## Na$_2$SrSnCl$_6$ (space group R3)
DFT-PBEsol results
mean electron mass: 1.36 electron masses

## Nb$_4$C$_3$ (space group C2/m)
DFT-PBEsol results
resistivity at 300 K: 21 μΩ cm

## Mg$_2$Hg$_4$Se$_5$S (space group Cm)
SevenNet-l3i5 (machine-learned potential) results
lowest optical phonon at the zone centre (negative if imaginary): 24.30 cm⁻¹

## Ta2Ru3IrAl2 (space group P4mm)
DFT-PBEsol results
bulk modulus: 249 GPa

## Pb$_2$SnS$_2$Se (space group P3m1)
optPBE-vdW results
energy of formation: -0.6 eV per atom

## ordered Al$_{0.25}$In$_{0.25}$Ga$_{0.5}$As$_{0.75}$Sb$_{0.25}$ (space group Amm2), +4.5% biaxial strain parallel to (001), zero out-of-plane strain
DFT-HSE06 results
energy relative to the unstrained cell: 43.16 meV/atom
mean in-plane stress, positive in tension: 5.292 GPa

## ZrSnPt$_3$Se$_{10}$ (space group P3m1), at 1.5 GPa
r2SCAN+D3(BJ) results
lattice constant a: 3.743 Å
lattice constant c: 27.09 Å
density: 8.005 g/cm³
mean distance to the nearest neighbour: 2.578 Å

## CaScPt$_2$Zn (space group I-4m2)
DFT-PBEsol results
resistivity at 300 K: 20 μΩ cm

## ZrPt6Al (space group P4/mmm)
MACE-MPA-0 (machine-learned potential) results
lowest optical phonon at the zone centre (negative if imaginary): 79.47 cm⁻¹

## perovskite KTO, P4mm symmetry prior to optimization
HSE06+BSE results
refractive index at 589 nm with excitons: 2.419
measured: refractive index 2.14 (single crystal, long-wavelength electronic limit n_inf, extrapolated)

## CsYSTe (space group R3m)
LAK results
volume: 35 Å³ per atom

## tetragonal WO3 (space group P4/ncc)
DFT-PBEsol results
volume: 14 Å³ per atom
measured: volume 13.74 Å³/atom (diffraction)

## ZnSc2SeS3 (space group Cm), on the lattice of ZnGa2SeS3
HISS results
calculated smallest direct gap: 3.217 eV

## RbBaF$_3$ (space group R3c)
DFT-r2SCAN results
calculated smallest direct gap: 6.389 eV

## NiFe$_5$ (space group P2/m)
BEEF-vdW results
density of states within about 0.2 eV of the Fermi level: 0.927 states/eV per atom
spin polarisation near the Fermi level: -54.95 %
largest spin moment on one atom: 2.590 μB

## ordered Hg$_{0.8}$Zn$_{0.2}$S (space group R3m)
TM results
remark: doubtful: it includes the strain energy of another functional's geometry
energy of formation: -0.2 eV per atom